Simulation summary

SrZnGa2 (space group Cmcm)
functional: r²SCAN
density of states within about 0.2 eV of the Fermi level: 0.310 states/eV per atom

Nb2Ru5Co (space group Pmmm)
functional: SG4
density of states within about 0.2 eV of the Fermi level: 1.122 states/eV per atom

CoPd (space group R-3m, No. 166), 9 GPa
functional: PBEsol+SOC
density of states within about 0.2 eV of the Fermi level: 1.022 states/eV per atom
largest spin moment on one atom: 1.845 μB
largest orbital moment on one atom, in size: 0.094 μB
experiment: Co0.5Pd0.5 (alloy, Fm-3m) at ambient pressure: ordered moment 1.97 μB (for Co, magnetic diffuse neutron scattering)

YGa<sub>2</sub> (space group P6/mmm, No. 191)
functional: WC
density of states within about 0.2 eV of the Fermi level: 0.412 states/eV per atom
mean Fermi velocity: 6.367 10⁵ m/s

CaYLi<sub>2</sub>Sn<sub>2</sub> (space group P-3m1, No. 164)
functional: HSE
density of states within about 0.2 eV of the Fermi level: 0.365 states/eV per atom

Ni<sub>7</sub>Cd (space group Fm-3m, No. 225)
functional: TM
density of states within about 0.2 eV of the Fermi level: 1.166 states/eV per atom
spin polarisation near the Fermi level: -69.60 %
largest spin moment on one atom: 0.629 μB

Zr<sub>2</sub>NbRh<sub>2</sub> (space group Immm, No. 71)
functional: r²SCAN
density of states within about 0.2 eV of the Fermi level: 0.847 states/eV per atom
shear modulus (Hill average): 38.70 GPa
Young's modulus (Hill average): 107.8 GPa
Poisson's ratio (Hill average): 0.393
longitudinal speed of sound in a polycrystal: 5.088 km/s
transverse speed of sound in a polycrystal: 2.139 km/s

nickel germanide (space group C2/m, No. 12)
functional: optB86b-vdW
density of states within about 0.2 eV of the Fermi level: 0.404 states/eV per atom